Q: What does LDA give for monoclinic In4Se3S (space group Pm) (remark: doubtful: the gap is so narrow that the bands may be inverted)?
A: The hole mass (harmonic mean over directions) is 0.091 m_e.

Task: estimate the HSE06 result for AgCoO2 (space group R-3m) (+0.75% uniaxial strain along [0001]).
Answer: calculated band gap 2.67 eV

Task: estimate the HSE06 result for tetragonal SnSi3 (space group P-4m2).
Answer: calculated smallest direct gap 1.030 eV

Q: What does r2SCAN give for CdZn4S5 (space group I-4m2)?
A: The calculated band gap is 2.12 eV.
Experiment gives CdZn4S5 (alloy, F-43m) a band gap of 3.25 eV (film, 190 nm, optical absorption).